| Crystal | Space group | Case | Method | Remark | Volume [Å³/atom] | measured |
|---|---|---|---|---|---|---|
| GeSi$_2$O$_6$ | C222, #21 | +0.5% (001) biaxial strain | GGA-PBE | - | 14.9 | - |
| Ni$_4$AgCuSn$_2$ | R$\bar{3}$m, #166 | - | GGA-PBE | - | 14.2 | - |
| hcp Ta | P6$_3$/mmc, #194 | - | EAM (force field) | doubtful: it relaxed to a cell whose proportions differ from the given one's by over 8% | 17.7 | Ta (P-421m): volume 18.34 Å³/atom (diffraction) |
| WMo$_2$GeSi$_5$ | Cm, #8 | uniaxial strain ∥ [010]: -3.6% | r²SCAN | - | 13.3 | - |
| ordered GaP$_{0.5}$Sb$_{0.5}$ | P$\bar{4}$m2, #115 | +1.5% (001) biaxial strain | LDA | - | 24.0 | - |
| FeSi-type RuSi | P2$_1$3, #198 | - | PET-OMat-S (machine-learned potential) | - | 13.3 | - |
| Zn2STe | P3m1 | P3m1 order with 38% unlike pairs | GGA-PBE | - | 24.6 | - |
| InVSe4 | P21/c | -1% uniaxial strain along [010] | MACE-MPA-0 (machine-learned potential) | - | 22.3 | - |
| SrCaRu2O6 | I-42m | +1.2% biaxial strain in the (001) plane | GGA-PBE | - | 12.2 | - |
| SrPbSn2O6 | P4/mmm | - | LDA | - | 13.3 | - |
| Cu5CrF8 | R-3m | - | PBE+U | - | 14.0 | - |
| RuCo | P3m1, #156 | - | PET-OMat-S (machine-learned potential) | - | 12.4 | - |
| Ba$_2$TiSnO$_6$ | P4/mmm, #123 | - | GGA-PBEsol | - | 13.3 | - |
| galena (PbS) | Fm-3m | started as R3m | GGA-PBE | - | 27.5 | volume 25.91 Å³/atom (150 K, diffraction) |
| Cu$_2$InGaO$_4$ | P$\bar{3}$m1, #164 | +1.2% (0001) biaxial strain | MACE-MPA-0 (machine-learned potential) | - | 13.2 | - |
| Fe$_3$CoTe$_4$ | P$\bar{4}$m2, #115 | +1.5% (001) biaxial strain | rev-vdW-DF2 | - | 21.6 | - |
| AuAg$_7$InBi | Pm, #6 | - | LAK | - | 22.2 | - |
| In$_2$SbBi | P4mm, #99 | uniaxial strain ∥ [100]: +0.75% | PBE+D3(BJ) | - | 28.4 | - |
| ordered Si$_{0.5}$Ge$_{0.5}$ | R3m, #160 | -0.5% (11$\bar{2}$0) biaxial strain | GFN1-xTB (tight binding) | - | 22.9 | - |
| ScGaAl2N4 | P-42m | at 5 GPa | GGA-PBE | - | 11.7 | - |
| ordered In$_{0.75}$Ga$_{0.25}$Sb | P$\bar{4}$3m, #215 | - | GGA-PBE | - | 34.9 | - |
| Nb$_7$MoN$_8$ | Pmm2, #25 | -1.6% (010) biaxial strain | PET-OMat-S (machine-learned potential) | - | 10.6 | - |
| SrPd$_2$As$_2$ | P4/nmm, #129 | - | GGA-PBEsol | - | 19.5 | - |
| Ge$_3$C | P3m1, #156 | - | GGA-PBEsol | - | 17.1 | - |